Computed values

Calculations on alpha-quartz germania with rigid-ion Morse (force field) yield an atomic volume of 16.6 Å3/atom. In experiments on GeO2 (P3121), the volume is 13.53 Å³/atom (diffraction).

With r²SCAN+rVV10, we obtain for P_Te in tetragonal CTe2Ti2 [I4/mmm] (1 out of 10) a unit-cell parameter a of 4.138 Å, a length of lattice vector c of 13.03 Å, a doped-site bond distance d_avg, averaged over the 4 nearest neighbours of 2.463 Å and a ΔV_atom/V_atom of -1.192 %.

Calculations on a sheet of 1T-hafnium diselenide (3L) with DFT (PBE) yield a conduction band minimum below the vacuum level of 5.03 eV.

With DFT (PBEsol), we obtain for Va_K^0 (7-fold site) in orthorhombic potassium monofluorophosphate (K2PO3F) [Pnma] (pure-element reservoirs, 28-atom supercell) (remark: doubtful) a formation enthalpy of 5.02 eV.